LuFCl2 (C2/c), external pressure of 12 GPa by BLYP+D3 -> calculated smallest direct gap 4.660 eV
BiHgCsBr3Cl3 (P1), with the lattice vectors of RbHgBiBr3Cl3 by DFT (r2SCAN) -> calculated smallest direct gap 3.132 eV
SnRhTa (F-43m) by DFT (PBEsol) -> calculated smallest direct gap 1.415 eV
HgSiF6 (R-3) by DD-r²SCANH -> calculated smallest direct gap 8.704 eV
Zn2SeTe (P-4m2), +0.5% uniaxial strain along [001] by HSE03 -> calculated smallest direct gap 1.753 eV; vs expt.: unstrained ZnSe0.5Te0.5 (alloy, F-43m): band gap 2.3 eV
HfSe2 (Pca2_1) by hybrid DFT (HSE06) -> calculated smallest direct gap 1.896 eV; vs expt.: HfSe2 (1T, P-3m1): smallest direct gap 2.02 eV (reflectivity)
AlScBi2O6 (R3), biaxial ε∥ = +0.75%, (0001) plane by N12 -> calculated smallest direct gap 3.186 eV
GaAlTe3 (R32) by rMGGAC -> calculated smallest direct gap 0.614 eV
PtO2 (P6_3mc), biaxial ε∥ = -1%, (0001) plane by GW (G0W0 from r²SCAN) -> calculated smallest direct gap 3.365 eV
BiRuTiLi (F-43m), with the lattice vectors of LiTiRuSb by AM05 -> calculated smallest direct gap 1.369 eV
rutile GeO2 (P42/mnm), -1.5% biaxial strain in the (110) plane by DFT (r2SCAN) -> calculated smallest direct gap 2.913 eV; vs expt.: unstrained GeO2 (rutile, P42/mnm): band gap 4.68 eV (10 K, optical absorption)
Cd2Zn2S3Te (Amm2), at 4 GPa by revTPSS -> calculated smallest direct gap 0.392 eV